First-principles data

Q: What does HSE12 give for MgTe in R-3m, no. 166?
A: The calculated direct band gap is 3.225 eV.
Experiment gives MgTe (zincblende, F-43m) a band gap of 3.4 eV (direct, low temperature).

Task: estimate the DFT-HSE06 result for CaSnTe2 in P4/mmm, no. 123 (remark: doubtful: it includes the strain energy of another functional's geometry).
Answer: ΔE_mix vs. Fm-3m SnTe and Fm-3m CaTe -29.52 meV per atom

Q: What does DFT-r2SCAN give for ZnPInS4 in Imma, no. 74?
A: The calculated direct band gap is 1.313 eV.

Task: estimate the DFT-r2SCAN result for MgHg3S2Te2 in R3m, no. 160 ((0001) in-plane biaxial strain of -2%).
Answer: a-axis lattice constant 4.314 Å, c-axis length 43.90 Å, ρ 6.658 g cm⁻³, mean nearest-neighbour distance 2.627 Å, shortest S–neighbor distance in the first coordination shell 2.521 Å and maximum first-shell bond length around sulfur 2.613 Å

Q: What does DFT (LDA) give for Ba2BiSbO6 in C2/m?
A: The mean atomic volume is 15 Å^3/atom.
In experiments on Ba2BiSbO6 (C2/m), the volume is 15.54 Å³/atom (diffraction).

Task: estimate the DFT-PBEsol result for BaSrSeSO8 in P3m1 (-1% biaxial strain in the (10-10) plane).
Answer: lowest zone-center optical phonon frequency (negative if imaginary) -56.00 cm^-1, mean clamped-ion dielectric constant 2.610 and polarization-averaged long-wavelength refractive index 1.616

Task: estimate the HSE03 result for Y2AgSi in Amm2, no. 38.
Answer: mean atomic volume 24 Å^3/atom

Q: What does PET-OMat-S (machine-learned potential) give for WPt2Ni in I4/mmm?
A: The mean atomic volume is 14 Å^3/atom.